At the SevenNet-0 (machine-learned potential) level, CaCu2SiSe4 (I-42m) (remark: doubtful: it relaxed to a cell whose proportions differ from the given one's by over 8%) shows a mean atomic volume of 22.8 Å^3/atom. According to HSE06, Li3TaSe3S (Cm, #8) has a theoretical direct gap Eg,dir of 3.331 eV. At the rMS-RPBEl level, Ta4W5 (P-3m1, #164) shows a mean atomic volume of 16.5 Å^3/atom. At the revPBE0 level, Li3Nb2VCo3Al3 (Imm2, #44) shows a mean atomic volume of 12.5 Å^3/atom. According to SCAN+rVV10, LaRhGe (I41md, #109) has a density of states N(E) averaged over approximately EF ± 0.2 eV of 0.519 states/eV per atom. According to HSE06, InGa3As4 (I-42m) (at 6 GPa) has a theoretical VBM–CBM gap of 1.50 eV. In the lab, In0.25Ga0.75As (alloy, F-43m) shows a band gap of 1.18 eV (film, strained on GaAs, optical measurement). According to HSE06, ZnAlSbS (R3m, #160) (constrained to the ZnAlAsS lattice) has a theoretical direct gap Eg,dir of 0.561 eV. At the PET-OMat-S (machine-learned potential) level, Hg8S3SeTe4 (P3m1, #156) (remark: without LO-TO splitting) shows a highest Γ-point phonon frequency of 235 1/cm. At the PBEsol level, Al2GeSe (I-42d, #122) (remark: doubtful) shows a static dielectric constant ε0 of 14.0. According to MACE-MPA-0 (machine-learned potential), HgRh2NiC (P4/mmm, #123) (remark: without LO-TO splitting) has a highest Γ-point phonon frequency of 412 1/cm. At the PBEsol+DMFT level, WRu5Al4 (P4/mmm, #123) shows a theoretical VBM–CBM gap of 0.00 eV. At the PBEsol+DMFT level, LaNiBi (P63/mmc) shows a max. long-lived d moment (PM state) of 0.040 μB, a maximum instantaneous local moment of a d shell of 0.949 μB and a quasiparticle mass enhancement of 1.115. According to SCAN, CsNaH2 (R3m, #160) has a mean atomic volume of 21.8 Å^3/atom. At the PET-OMat-S (machine-learned potential) level, Sc2N (P63mc) shows an enthalpy of formation of -1.30 eV per atom. According to LDA, In3Al2P3As2 (R3m, #160) (at p = 3 GPa) has a theoretical direct gap Eg,dir of 0.861 eV. According to GAM, CsNO2 (C2, #5) has a theoretical VBM–CBM gap of 2.60 eV. According to SevenNet-0 (machine-learned potential), NiPtSb2 (P-3m1, #164) has a softest optical mode frequency at q = 0 (negative if unstable) of -32.72 1/cm. According to HSE06, YOsH6 (R-3m, #166) has a density of states N(E) averaged over approximately EF ± 0.2 eV of 0.016 states/eV per atom. At the r²SCAN level, Nb3Rh (Pm-3n, #223) shows a lattice parameter a of 5.148 Å, a crystallographic density Dx of 9.292 g/cm³ and a mean nearest-neighbour (NN) spacing of 2.650 Å. Experimentally, it has a = 5.137 Å (A15). According to HSE06, PtZn2Ga (P63/mmc, #194) has a softest optical mode frequency at q = 0 (negative if unstable) of 54.18 1/cm. At the r²SCAN level, Be2CdSe2Te (Cmc21, #36) shows a crystallographic density Dx of 5.207 g/cm³, a mean nearest-neighbour (NN) spacing of 2.354 Å, a lattice parameter a of 12.16 Å, a b-axis length of 6.820 Å, a unit cell dimension c of 6.397 Å and an average nearest-neighbor distance at the 4-coordinate Be site of 2.309 Å. According to HISS, Zr2AuZn (P4/mmm) has a theoretical VBM–CBM gap of 0.00 eV. According to EAM (force field), AlZr2Au3 (P4/mmm, #123) (remark: without LO-TO splitting) has a highest Γ-point phonon frequency of 194 1/cm. According to PBEsol, PbTe (P63/mmc, #194) ((11-20) in-plane biaxial strain of -1.2%) (remark: without LO-TO splitting) has a highest Γ-point phonon frequency of 109 1/cm. As measured, unstrained PbTe (Fm-3m) has a highest zone-centre phonon of 31.7 cm⁻¹ (a transverse optical mode, at 300 K).